Calculated properties

A 2D form of GeI<sub>2</sub> in R-3m (1L nanosheet) was studied in PBE0@PBE, where its calculated electronic band gap equals 3.6 eV. Experiment gives bulk GeI2 (P-3m1) a band gap of 2.59 eV (optical measurement).
Sb<sub>4</sub>Se<sub>3</sub>TeS<sub>2</sub> in Cm was studied in DFT-LDA, where its calculated electronic band gap equals 0.3 eV.
Within DFT (PBE), a neutral O vacancy (site 2 of 6) in Ba2SrTi3O9 in P4mm (30-atom cell) (remark: doubtful: the moment doesn't fit the electron count, so bands are partly filled on this k-mesh) is found to have a M<sub>tot</sub> per cell of 1.579 μ_B and a highest spin moment of any atom of 0.221 μ_B.
Within DFT (PBE), the IrCoSi<sub>2</sub>(001) surface in P2<sub>1</sub> (13.9-Å-thick slab) is found to have a vacuum work function of 4.6 eV.
Within DFT (PBE), NbMoCN in P3m1 is found to have a B<sub>0</sub> of 315 GPa.
The (111) surface of fluorite-type LuH2 in Fm-3m (8.7 Å film) was studied in r²SCAN+D3(BJ) (remark: doubtful: it includes the strain energy of another functional's geometry), where its specific surface energy equals 1.1 J/m².
A (110)-cut slab of RhPd (around 8 Å thick, {100} surface in the parent cubic setting, substitutional Ag on the outermost Pd sites) was studied in DFT (PBEsol), where its vacuum work function equals 5.0 eV.
the TiMoN<sub>2</sub>(11-20) surface in P-6m2 (8.7-Å-thick slab) was studied in DFT (PBE), where its mean nearest-neighbour (NN) spacing equals 2.060 Å, its geometric slab thickness excluding atomic radii equals 7.257 Å and its closest atom–atom distance equals 1.947 Å.